Formula; Symmetry; System; Method; Result; observed
ZrMnAs2; No. 122; -; r2SCAN; calculated band gap 0.9 eV; -
Cr7Se9Cl3; No. 1; -; r2SCAN; "largest atomic moment 3.01 μB; magnetisation 0.59 T; lead of parallel spins over the best other order 6 meV per magnetic atom"; -
Li3ScO3; No. 8; -; r2SCAN; volume 9 Å³ per atom; -
silver monoiodide; No. 156; -; r2SCAN+D4; formation energy -0.3 eV per atom; AgI (phase not stated): formation enthalpy -0.3205 eV/atom (298 K)
GdOs2Si2B; No. 123; -; PBE; formation energy -0.5 eV per atom; -
Sr3Bi2Fe2O9; No. 139; -; r2SCAN+U; magnetic moment 0.0 μB per atom; -
TlCu3S2; P63/mmc; -; HSE06; "calculated least direct gap 1.69 eV; density 4.71 g/cm³; energy above competing phases 24 meV/atom"; -
Na5ScO4; No. 59; -; r2SCAN; magnetic moment 0.0 μB per atom; -
UAu2Al2; No. 12; -; r2SCAN; formation energy -0.4 eV per atom; -
TaWCN; No. 25; -; r2SCAN; volume 11 Å³ per atom; -
BiPdO2Br; No. 107; -; r2SCANh; volume 19 Å³ per atom; -
Li11Si2B3; No. 65; -; PBE; formation energy -0.1 eV per atom; -
YNi4Si2; P42/mnm; -; r2SCAN; volume 13 Å³ per atom; -
CsPtSn; No. 216; -; r2SCAN; volume 40 Å³ per atom; -
LiMnPdF6; P42nm; -; r2SCAN; "density 4.32 g/cm³; energy above competing phases 41 meV/atom; cohesive energy 4.00 eV/atom"; -
NaAlS2; No. 122; -; r2SCAN+rVV10; "density 2.14 g/cm³; cohesive energy 4.17 eV/atom"; -
Cs3RbTe6; No. 6; -; r2SCAN; volume 45 Å³ per atom; -
Li5CuO4; No. 12; -; r2SCANh; "calculated least direct gap 2.68 eV; density 2.91 g/cm³; energy above competing phases 10 meV/atom"; -
Li2CoFe3O8; No. 2; -; r2SCAN+U; formation energy -1.6 eV per atom; -
SrRu2Si2; I4/mmm; no spin; PBE; formation energy -0.7 eV per atom; -
Ra2SrMoO6; No. 148; -; HSE06; formation energy -2.6 eV per atom; -
LiCrF6; No. 148; -; r2SCAN+U; "density 3.10 g/cm³; energy above competing phases -21 meV/atom"; -
MgScS2; No. 141; treated as non-magnetic; r2SCAN; "density 3.13 g/cm³; cohesive energy 4.72 eV/atom; states at Fermi level 0.42 per eV per atom"; -
PtBeSi; F-43m; -; r2SCAN; "shear modulus 6 GPa; Young's modulus 16 GPa"; -
NaFe2PN4; Pmn21; -; r2SCAN; calculated least direct gap 1.35 eV; -
V3CoB4; No. 71; -; PBE; "shear modulus 143.1 GPa; Young's modulus 357 GPa"; -
AlCrVO7; No. 1; -; r2SCAN+U; "density 3.23 g/cm³; energy above competing phases 27 meV/atom"; -
ArW2Te4; No. 164; -; r2SCAN+rVV10; volume 27 Å³ per atom; -
PbGe2O6; No. 12; -; HSE06; calculated band gap 1.8 eV; -
NaAsS2; No. 14; -; PBE; volume 25 Å³ per atom; volume 23.00 Å³/atom (diffraction)
KLiCdS2; No. 160; -; a learned potential, harmonic, on a structure that the potential relaxed and DFT didn't; "lowest optical phonon at Γ (negative if imaginary) by a learned potential 18 cm⁻¹; highest phonon at Γ without the LO shift by a learned potential 410 cm⁻¹; lowest phonon among the waves that double the cell (negative if imaginary) by a learned potential 9 cm⁻¹; most imaginary phonon (negative, or 0 if there is none) by a learned potential 0 cm⁻¹; top of the phonon spectrum by a learned potential 423 cm⁻¹; mean phonon frequency by a learned potential 198 cm⁻¹"; -
BaMnS2; No. 63; -; r2SCAN+rVV10; "spin polarisation of a current along its best direction 0.0 %; largest altermagnetic splitting 0.00 eV; mean altermagnetic splitting 0.000 eV; lead of the best altermagnetic order over the best other -65.3 meV per magnetic atom"; -